crystal; space group; system; theory; remark; computed direct band gap [eV]; experiment
SiGe; Imm2; (110) surface, 3.4 Å film, hydrogen-capped; DFT-r2SCAN; -; 2.735; -
ZrSn₂S₆; C2/m; -; DFT (LDA); -; 0.843; -
sodium monosulfide; -; slab cut parallel to the (111) plane, thickness ~11 Å, Ag replacing the outermost Na atoms; PBE+D3(BJ); -; 0.761; -
WMoS₂Se₂; Pm; 2D form, 2-layer; GLLB-SC; -; 1.921; WMoS2Se2 (alloy, P63/mmc): optical gap 1.74 eV (nanostructure, UV-Vis absorbance)
CdHgZnTe₃; Imm2; (010)-oriented surface, slab thickness = 9.0 Å; DFT-r2SCAN; -; 1.457; -
ordered SnS₁.₅Se₀.₅; C2/m; -; rev-vdW-DF2; -; 0.992; -
titanium disulphide; I-42d; (110)-oriented surface, slab thickness = 9.6 Å; revPBE; doubtful: the cells may differ in a second way, such as a distortion that only some of them made, so their differences needn't come from the stated change; 1.252; -
wurtzite gallium monoarsenide; P6₃mc; (10-10)-oriented surface, slab thickness = 10.4 Å; PBE0@PBE; -; 2.271; bulk GaAs (zincblende, F-43m): band gap 1.42 eV (297 K, earlier measurement quoted from literature)